Simulation summary

[DFT-r2SCAN] MgTe (Cm): density ρ = 3.731 g cm⁻³, avg. NN distance r_NN = 2.799 Å, mean separation ⟨d⟩ between tellurium and its 4 closest neighbors = 2.800 Å [observed: MgTe (β, wurtzite, P63mc): density = 3.81 g/cm³]
[DFT-r2SCAN] Ti2AgPdGa2 (P-6m2), at 12 GPa (remark: without LO-TO splitting): top zone-centre optical mode = 316 cm⁻¹
[DFT-r2SCAN] rhombohedral H3LiMg (R3c), [11-20], [1-100] shear strain component = +2.25%: strain energy per atom = 0.517 meV per atom, shear stress component = 0.787 GPa
[DFT (LDA)] orthorhombic ordered Mg0.5Zn0.5O (Cmmm), external pressure of 1.5 GPa: mean atomic volume = 11.9 A^3/atom
[rev-vdW-DF2] trigonal PtS4Sn (P-3m1): CBM effective mass = 0.42 m_e
[DFT-r2SCAN] orthorhombic MgSe4Sr (I222): CBM effective mass = 0.39 m_e
[DFT-PBEsol] Ac2O3 (P-3m1), at 12 GPa: mean atomic volume = 16.1 A^3/atom [observed: Ac2O3 (P-3m1) at ambient pressure: volume = 18.16 Å³/atom (diffraction)]
[optB88-vdW] rhombohedral ordered ScSe0.5S0.5 (R3m): mean atomic volume = 19.1 A^3/atom
[DFT-HSE06] monoclinic AgCuN2O2Si2 (Pm): mean atomic volume = 13.1 A^3/atom
[DFT-PBEsol] orthorhombic Al2InNP2 (Imm2): Hill shear modulus = 48.97 GPa, E_VRH = 126.3 GPa, VRH Poisson's ratio = 0.289, Vickers hardness (empirical model) = 7.395 GPa, longitudinal acoustic velocity (polycrystalline average) = 6.659 km s⁻¹
[RPA@r2SCAN] rhombohedral CCuNSe (R3m): enthalpy of formation = 0.26 eV atom⁻¹
[SevenNet-l3i5 (machine-learned potential)] BaLaZn2Ga2 (P-3m1): mean atomic volume = 26.5 A^3/atom
[LAK] LiCa2PSe (P4/mmm): mean atomic volume = 26.6 A^3/atom
[DFT-PBEsol] ZnIn2SnO6 (R3), +2.4% uniaxial strain along [0001]: softest optical mode frequency at q = 0 (negative if unstable) = 101.7 cm⁻¹
[rVV10] Na2MoBr6 (R-3): mean atomic volume = 28.4 A^3/atom
[DFT-PBEsol] orthorhombic CuNbRuW (Pmm2): softest optical mode frequency at q = 0 (negative if unstable) = 85.05 cm⁻¹
[HISS] orthorhombic ordered TiRh2Si0.5Ge0.5 (Cmmm): polycrystalline shear wave velocity = 3.331 km s⁻¹, Θ_D (elastic) = 466.1 K
[DFT-HSE06] Sc2YGaN4 (R3m), on the lattice of Sc2InGaN4: computed minimum direct band gap = 2.438 eV
[DFT-PBEsol] orthorhombic RuTi (Pnma): enthalpy of formation = -0.41 eV atom⁻¹ [observed: RuTi (Pm-3m): formation enthalpy = -154 kJ/mol (by calorimetry)]
[PET-OMAD-S (machine-learned potential)] CsCl-type AgSc: longitudinal acoustic velocity (polycrystalline average) = 4.421 km s⁻¹, polycrystalline shear wave velocity = 2.213 km s⁻¹, Θ_D (elastic) = 275.4 K
[DFT-HSE06] BeHg2Zn2Te5 (R3m): computed E_gap = 1.13 eV
[DFT-r2SCAN] α-SnS (Pnma), +2% biaxial strain in the (100) plane, other dimensions held: avg. NN distance r_NN = 2.630 Å, smallest first-neighbour distance of sulfur = 2.630 Å, maximum first-shell bond length around sulfur = 2.658 Å
[ωB97X] tetragonal lead diselenide (PbSe2) (I4/mcm): computed E_gap = 4.23 eV
[SevenNet-0 (machine-learned potential)] monoclinic BaO6SrTeZn (Cm): enthalpy of formation = -2.01 eV atom⁻¹
[DFT-PBEsol] cubic Ag3LiO2 (Pn-3m) (remark: doubtful: the cell and its end members may not have kept one structure): ΔE_mix vs. Fm-3m Li2O and Fm-3m Ag2O = 109.9 meV per atom
[DFT-PBEsol] CuAuMnGeSe4 (I-4): N(E) within ~0.4 eV of E_F = 0.270 states/eV per atom, spin polarization near the Fermi level = 12.29 %, Hill shear modulus = 15.62 GPa, E_VRH = 43.35 GPa, frequency of the highest optical mode at Γ in the computed cell = 239.8 cm⁻¹, max. atomic spin moment m_s = 4.022 μB
[r2SCAN+rVV10+SOC] cubic AgCl6CsFrGa (F-43m) (remark: doubtful): hole effective mass (harmonic mean over directions) = 0.744 m_e
[DFT-PBEsol] rhombohedral NaO6Pb2Sc (R3), +1% (10-10) biaxial strain, out-of-plane dimension fixed: computed E_gap = 0.92 eV
[DFT-PBEsol] tetragonal B2Eu (I4/mmm), with the lattice vectors of EuC2: magnetic moment = 2.16 Bohr magnetons per atom
[DFT-HSE06] MgTiNi4 (F-43m), on the lattice of MgHfNi4: computed E_gap = 0.00 eV
[N12] CuAgZn2 (Fm-3m): bulk elastic modulus = 107 GPa
[DFT-r2SCAN] rhombohedral cadmium hafnate (CdHfO3) (R-3) (remark: without LO-TO splitting): top zone-centre optical mode = 655 cm⁻¹